Simulation summary

Task: estimate the DFT (PBEsol) result for Li4AgF5 (C2/m).
Answer: shortest bond length from Li to its first coordination sphere 1.915 Å and maximum first-shell Li–neighbour separation r_max 2.100 Å

Q: What does DFT (PBEsol) give for CoAl2O4 (Fd-3m) (+1.2% biaxial strain in the (001) plane) (remark: without LO-TO splitting)?
A: The ω_max(Γ) is 741 cm-1.
Experiment gives unstrained CoAl2O4 (Fd-3m) a highest zone-centre phonon of 755 cm⁻¹ (single crystal, Raman).

Q: What does PW91 give for Na2Mg2CSe (Pmm2)?
A: The mean atomic volume is 22.7 Å^3/atom.

Task: estimate the WC result for zirconium nitride fluoride (F-43m).
Answer: calculated energy gap 3.14 eV

Q: What does WC give for beta-tin-type indium monoantimonide (I-4m2) (+1% isotropic strain within the (001) plane)?
A: The DOS within ~0.2 eV of EF is 0.424 states/eV per atom and the Fermi velocity averaged over the Fermi surface is 11.76 10⁵ m/s.

Q: What does RPBE give for BaSrTi2O6 (P4/mmm) (remark: doubtful)?
A: The hole effective mass mh* harmonically averaged over directions is 1.202 m_0.

Q: What does r²SCAN+D3(BJ) give for fluorite cadmium difluoride?
A: The effective mass of electrons is 0.40 m_0.
As measured, it has an electron mass of 0.4 m_e.

Task: estimate the DFT-LDA result for Cd3HgSTe3 (Imm2).
Answer: enthalpy of formation -0.35 eV/atom

Q: What does PET-OMat-S (machine-learned potential) give for CoNi2CuAl4 (Pmmm) (remark: without LO-TO splitting)?
A: The ω_max(Γ) is 360 cm-1.

Task: estimate the MEAM (force field) result for titanium(III) nitride (+3.6% biaxial strain parallel to (001), zero out-of-plane strain).
Answer: lowest ω_opt(Γ) (< 0 if imaginary) 371.9 cm-1

Task: estimate the DFT (PBE) result for Ba4InNbO8 (C2/m) (+2% isotropic strain within the (100) plane).
Answer: mean atomic volume 17.4 Å^3/atom

Q: What does PET-OMat-S (machine-learned potential) give for yttrium chromate(V) (I41/a) (+1% isotropic strain within the (001) plane)?
A: The mean atomic volume is 12.2 Å^3/atom.
Measurements on unstrained YCrO4 (I41/amd) find a volume of 13.17 Å³/atom (diffraction).